DFT results

Compound & Space group & Case & Theory & Remark & Result & measured \\
\hline
ScInN2 & C2/m & - & SevenNet-l3i5 (machine-learned potential) & - & B0 179 GPa & - \\
SnSb2Te4 & - & freestanding sheet, +3% in-plane uniaxial strain perpendicular to the shortest lattice vector & GGA-PBEsol & - & calculated energy band gap 0.37 eV & - \\
rock-salt LaAs & Fm-3m & +4.5% biaxial strain in the (001) plane & vdW-DF-cx & - & average volume per atom 31.4 Å³/atom & unstrained LaAs (Fm-3m): volume = 29.09 Å³/atom (diffraction) \\
MgO & Fm-3m & - & AM05 & - & hole effective mass (harmonic mean over directions) 0.828 m_e & - \\
monoclinic PtNi3Si4 & Pm & +0.5% biaxial strain parallel to (001) & GGA-PBEsol & - & d_max from Ni to its first coordination shell 2.755 Å; strain perpendicular to the (001) plane -0.527 % & - \\
trigonal Ti4Al2CN & P-3m1 & - & SevenNet-l3i5 (machine-learned potential) & - & formation energy -0.99 eV atom⁻¹ & - \\
trigonal GaAlN2 & P3m1 & uniaxially strained by +3.6% along [1-100], zero transverse strain & HSE06@PBE & - & calculated energy band gap 3.53 eV & - \\
tetragonal ZrSi5N8 & I-4 & uniaxial strain ε = -1.6% along [100] & HSE06@PBE & - & calculated Eg (direct) 4.465 eV & - \\
rhombohedral W6Cr7 & R-3m & -0.75% biaxial strain parallel to (0001) & PET-OMat-S (machine-learned potential) & - & energy relative to the unstrained structure 1.829 meV/atom; direction-averaged in-plane stress σip (positive for tension) -2.870 GPa & - \\
Sb2Te3 & R-3m & - & PBE+D3(BJ) & - & B0 41 GPa & bulk modulus = 30.2 GPa (powder, high-pressure X-ray diffraction) \\
rhombohedral Li2TiWO6 & R3 & - & HSEsol & - & calculated Eg (direct) 4.317 eV & - \\
trigonal Ta2TiC3 & P-3m1 & -0.75% biaxial strain parallel to (11-20) & GGA-PBE & - & energy relative to the unstrained structure 2.466 meV/atom; direction-averaged in-plane stress σip (positive for tension) -4.832 GPa & - \\
monoclinic MgYGaSnN4 & Pm & lattice fixed to that of MgInGaSnN4 & GGA-PBE & - & calculated energy band gap 1.08 eV & - \\
WMoS2Se2 & P-6m2 & +1% biaxial strain in the (0001) plane, other dimensions held & LDA & - & calculated energy band gap 0.69 eV & WMoS2Se2 (alloy, P63/mmc): optical gap = 1.74 eV (nanostructure, UV-Vis absorbance) \\
trigonal Cd5ZnS6 & P3m1 & -0.5% biaxial strain parallel to (0001) & GGA-PBEsol & - & calculated Eg (direct) 1.123 eV & - \\
hexagonal In2SeS & P-6m2 & - & GW (G0W0 from PBE) & - & calculated Eg (direct) 1.137 eV & - \\
trigonal Sr3ZrTiRuO9 & P3m1 & uniaxially strained by -2.4% along [0001], zero transverse strain & GGA-PBEsol & - & net spin moment 0.13 μB per atom & - \\
tetragonal CoPt3Ni2Si3 & I-4m2 & - & GGA-PBEsol & - & formation energy -0.20 eV atom⁻¹ & - \\
rhombohedral Mg3ScGaO6 & R3m & strained +0.75% in shear between [1-100] and [0001] & GGA-PBEsol & - & ⟨dNN⟩ 1.966 Å; shortest Ga nearest-neighbour distance 1.900 Å; d_max from Ga to its first coordination shell 1.956 Å & - \\
orthorhombic In4PAs3 & Amm2 & - & GFN1-xTB (tight binding) & - & average volume per atom 27.7 Å³/atom & - \\
Zn4InScO7 & P63/mmc & on the lattice of Zn4InGaO7 & GGA-PBE & - & calculated Eg (direct) 1.341 eV & - \\
cubic GaB3P4 & P-43m & - & MACE-MPA-0 (machine-learned potential) & - & average volume per atom 13.5 Å³/atom & - \\
CdSn2O5 & Cmcm & -1.5% biaxial strain in the (001) plane & GGA-PBE & - & d_max from Cd to its first coordination shell 2.507 Å; strain perpendicular to the (001) plane 1.396 % & - \\
monoclinic WReS4 & P2_1/m & 2 GPa & r2SCAN+D3(BJ) & - & density of electronic states g(E) within roughly 0.4 eV on either side of the Fermi level 0.303 states/eV per atom & - \\
tetragonal K2TaNbO6 & P4mm & - & MACE-MPA-0 (machine-learned potential) & - & average volume per atom 13.4 Å³/atom & - \\
wurtzite BP & - & uniaxial strain ε = -1.5% along [11-20] & GGA-PBE & - & average volume per atom 11.6 Å³/atom & unstrained BP (F-43m): volume = 11.68 Å³/atom (diffraction) \\
Rb2Na3CrO4 & Ibam & - & PBE+U & - & formation energy -1.59 eV atom⁻¹ & - \\
Cu2WS4 & - & freestanding sheet, +4% in-plane uniaxial strain perpendicular to the shortest lattice vector & GGA-PBEsol & - & ionization potential 5.73 eV & - \\
WMoSe3Te & - & freestanding sheet & GGA-PBEsol & - & CBM effective mass 0.52 m_e & - \\
tetragonal Hf2ZrTiO8 & P-42m & +2.4% biaxial strain parallel to (001) & GGA-PBEsol & doubtful & CBM effective mass 2.55 m_e & - \\
rhombohedral MoNiSi4 & R-3m & 2.5 GPa & PET-MAD-S 1.6 (machine-learned potential) & - & average volume per atom 14.2 Å³/atom & - \\
rhombohedral YCrO3 & R-3c & - & LDA & - & net spin moment 0.00 μB per atom & - \\